FeSb (P6_3/mmc, No. 194) by PBE (remark: not the ground state) -> calculated band gap 0.00 eV
CdGeN2 (R-3m, No. 166) by PBE0@PBE -> calculated band gap 1.88 eV
B1 YS, +2% uniaxial strain along [110], other dimensions held by PET-OMat-S (machine-learned potential) -> energy relative to the unstrained cell 3.327 meV/atom, uniaxial stress, positive in tension 2.466 GPa
KTaO3 (Pm-3m), +1.5% biaxial strain in the (001) plane by rev-vdW-DF2 -> calculated band gap 2.02 eV [experimental value: KTaO3 (Pm-3m): band gap 3.5 eV (n-type)]
ordered AlP0.75As0.25 (P-4m2, No. 115) by LDA (remark: doubtful: it includes the strain energy of another functional's geometry) -> energy of formation -0.56 eV per atom
Sr3MgO4 (Pm-3m, No. 221) by PBEsol+D3(BJ) -> volume 15.2 Å³ per atom
Be (P6_3/mmc, No. 194), -2.4% uniaxial strain along [0001] by PBE+D3(BJ) -> density of states within about 0.2 eV of the Fermi level 0.052 states/eV per atom
B1 CdO, at 6 GPa by PBEsol -> volume 12.6 Å³ per atom [experimental value: CdO (Fm-3m) at ambient pressure: volume 12.94 Å³/atom (diffraction)]
wurtzite BAs (P6_3mc, No. 186) by mBJ -> mean electron mass 0.33 electron masses
β-cristobalite SiO2 (I-42d), -1% biaxial strain in the (001) plane by LDA -> mean electron mass 0.55 electron masses [experimental value: SiO2 (amorphous): electron mass 0.5 m_e (film, tunnelling effective mass, thermally grown thin oxide, Fowler-Nordheim tunnelling)]
AgAl4 (I4/mmm, No. 139) by WC -> density of states within about 0.2 eV of the Fermi level 0.331 states/eV per atom
ZnCdTe2 (P-4m2) by PBE0 (remark: doubtful: it includes the strain energy of another functional's geometry) -> energy of mixing from CdTe and ZnTe in the F-43m structure 9.985 meV/atom
TiWRuCu (P4mm, No. 99) by PET-OMAD-S (machine-learned potential) -> shear modulus (Hill average) 75.47 GPa, Young's modulus (Hill average) 202.3 GPa, elastic constant C11 265.5 GPa, elastic constant C12 215.0 GPa, elastic constant C13 168.5 GPa, elastic constant C33 268.7 GPa
K2HF (P4/mmm, No. 123) by PBEsol -> bulk modulus 24 GPa
TiSi3C4 (P-4m2), -2% biaxial strain in the (001) plane by GFN1-xTB (tight binding) (remark: doubtful) -> mean electron mass 6.11 electron masses
NiCuAl3 (P3m1) by PBEsol -> volume 13.9 Å³ per atom
ordered Sc0.5Al0.5N (P3m1, No. 156) by HSE06 -> calculated smallest direct gap 4.408 eV
SrPd5 (P6/mmm, No. 191) by PBEsol -> volume 18.1 Å³ per atom [experimental value: volume 18.37 Å³/atom (diffraction)]
B1 MgSe by PBEsol -> volume 20.2 Å³ per atom
ordered Cd0.5Mg0.5S (R3m, No. 160) by PET-OMAD-S (machine-learned potential) -> volume 23.6 Å³ per atom
AlB2-type ZrB2 by revPBE -> density of states within about 0.2 eV of the Fermi level 0.104 states/eV per atom
LiAl (Fd-3m), on the lattice of LiZn by PBEsol -> electron-phonon coupling constant λ 0.241, electrons' mean free path at 300 K 14.48 nm
PbSb2O6-type CaSb2O6 (P-31m, No. 162) by PBEsol -> calculated band gap 2.81 eV [experimental value: band gap 3.6 eV (layered structure)]
In2SeS (R3m) by PET-OMAD-S+D3(BJ) (machine-learned potential) -> shear modulus (Hill average) 18.45 GPa, Young's modulus (Hill average) 47.14 GPa, elastic constant C11 74.41 GPa, elastic constant C12 29.45 GPa, elastic constant C13 22.46 GPa, elastic constant C33 39.42 GPa